{"formula": "CaZnIn", "sg": "I4/mmm", "xc": "r²SCAN+SOC", "density of states within about 0.2 eV of the Fermi level [states/eV per atom]": 0.421}
{"formula": "IrIn6", "sg": "P4/mmm", "xc": "r2SCAN", "lattice constant a [Å]": 4.589, "lattice constant c [Å]": 7.996, "density [g/cm³]": 8.688, "mean distance to the nearest neighbour [Å]": 2.902, "shortest distance from In to its first shell of neighbours [Å]": 2.765, "longest distance from In to its first shell of neighbours [Å]": 3.360}
{"formula": "BeZnGe2N4", "sg": "I-4", "xc": "r²SCAN+D3(BJ)+SOC", "mean electron mass [m_e]": 0.26}
{"formula": "Sr2OsRuFe2Si4", "sg": "C222", "xc": "PBEsol", "remark": "not the ground state", "net moment [μB/atom]": 0.2}
{"formula": "Rb2NaInI2Cl2", "sg": "P2/m", "xc": "LDA", "hole mass (harmonic mean over directions) [m_e]": 1.165}
{"formula": "PtNiGeSi", "sg": "Pmn21", "xc": "MACE-MPA-0 (machine-learned potential)", "bulk modulus [GPa]": 145}
{"formula": "PtIn2", "sg": "Fm-3m", "xc": "PET-MAD-S 1.6 (machine-learned potential)", "volume [Å³/atom]": 22, "observed": "volume 21.37 Å³/atom (diffraction)"}
{"formula": "CaMgS2", "sg": "P4/mmm", "xc": "PBEsol", "elastic Debye temperature [K]": 502.8}
{"formula": "Ru3ZnSi2", "sg": "P4/mmm", "xc": "PET-MAD-S 1.6 (machine-learned potential)", "bulk modulus [GPa]": 212}
{"formula": "HfRh2Co", "sg": "P4/mmm", "xc": "PBEsol", "longitudinal speed of sound in a polycrystal [km/s]": 5.356, "transverse speed of sound in a polycrystal [km/s]": 2.926, "elastic Debye temperature [K]": 403.1}
{"formula": "Hf2GeS4Se2", "sg": "Cm", "case": "-1.5% axial strain in the [010] direction", "xc": "LDA", "volume [Å³/atom]": 22}
{"formula": "NaSr2AcTe2Se2", "sg": "P2/m", "case": "+3% axial strain in the [010] direction", "xc": "r2SCAN", "energy relative to the unstrained cell [meV/atom]": 5.567, "uniaxial stress, positive in tension [GPa]": 1.750}
{"formula": "Ca2ZnGa", "sg": "Fm-3m", "case": "cell parameters taken from Ca2AuGa", "xc": "SCAN", "calculated band gap [eV]": 0.0}
{"formula": "AgAu2Al", "sg": "Cm", "xc": "PBEsol", "remark": "doubtful: it relaxed to a cell whose proportions differ from the given one's by over 8%", "bulk modulus [GPa]": 143}
{"formula": "K2ZrF6", "sg": "P-31m", "xc": "HSE06", "bulk modulus [GPa]": 30}
{"formula": "CaYAgZn", "sg": "F-43m", "xc": "r²SCAN+rVV10", "remark": "doubtful", "mean Fermi velocity [10⁵ m/s]": 5.072}